Pd in Fm-3m
functional: DFT (r2SCAN)
elastic stiffness c44: 62.83 GPa
Poisson's ratio from the Hill-averaged bulk and shear moduli: 0.396
polycrystalline P-wave velocity: 4.516 km/s
vt (polycrystal): 1.873 km/s
Debye temperature ΘD from the average sound velocity: 255.9 K
lab value: C44 = 71.7 GPa (single crystal, 300 K, adiabatic), Poisson's ratio = 0.375, longitudinal speed of sound = 4.599 km/s (298 K, quasi-isotropic), transverse speed of sound = 1900 m/s (fcc), Debye temperature = 274 K (compiled low-temperature limit)

SiGe7 in P-43m, -1.6% biaxial strain in the (111) plane
functional: GFN1-xTB (tight binding)
volume per atom: 24 Å³ per atom

AlSc2N3 in Imm2, on the lattice of In2AlN3
functional: DFT-PBEsol
effective mass of electrons: 0.91 m_e

Ge5Si3C2 in Cm
functional: DFT (r2SCAN)
heat of formation: 0.3 eV/atom

ReTaS3Se in P3m1
functional: PBE+D3(BJ)
heat of formation: -0.7 eV/atom

ZnPbS2 in R-3m, at 2 GPa
functional: DFT-PBE
remark: doubtful: the gap is so narrow that the bands may be crossed or inverted
theoretical minimum direct band gap: 0.949 eV

2H epsilon-GaSe
functional: DFT (LDA)
polycrystalline shear modulus in the Voigt-Reuss-Hill approximation: 18.98 GPa
isotropic Young's modulus in the Voigt–Reuss–Hill (VRH) scheme: 47.44 GPa
elastic stiffness c11: 102.5 GPa
elastic stiffness c12: 29.15 GPa
elastic stiffness c13: 12.16 GPa
lab value: C11 = 105 GPa (Brillouin scattering by Chiang et al.), C12 = 29 GPa (295 K, ultrasound), C13 = 12 GPa (295 K, ultrasound)

FeNiSc2O6 in R3
functional: PET-OMat-S (machine-learned potential)
polycrystalline shear modulus in the Voigt-Reuss-Hill approximation: 54.35 GPa
isotropic Young's modulus in the Voigt–Reuss–Hill (VRH) scheme: 145.7 GPa
elastic stiffness c11: 247.0 GPa
elastic stiffness c12: 148.2 GPa
elastic stiffness c13: 95.86 GPa
elastic stiffness c33: 210.1 GPa

reidite (ZrSiO4) in I41/a, +2% biaxial strain in the (100) plane
functional: DFT-PBEsol
lattice parameter c: 10.67 Å
crystallographic density Dx: 5.063 g/cm3
mean NN distance: 1.745 Å
minimum first-shell coordination distance d_min of O: 1.664 Å
longest O–neighbour distance in the first coordination sphere: 1.669 Å
out-of-plane strain ε⊥ for the (100) orientation: -1.628 %
lab value: ZrSiO4 (scheelite, I41/a): a = 4.734, c = 10.481 Å (quenched from high pressure, X-ray diffraction); unstrained ZrSiO4 (reidite, scheelite type, I41/a): density = 5.16 g/cm³

CuAu-ordered InGaP2
functional: DFT-PBEsol
volume per atom: 23 Å³ per atom

AlInScN3 in P3m1
functional: DFT (LDA)
theoretical electronic band gap: 1.5 eV

AuRbO2 in Cmcm, +0.8% biaxial strain in the (001) plane
functional: DFT-PBEsol
E_strain: 0.375 meV atom⁻¹
average in-plane normal stress (+ tensile, − compressive): 0.442 GPa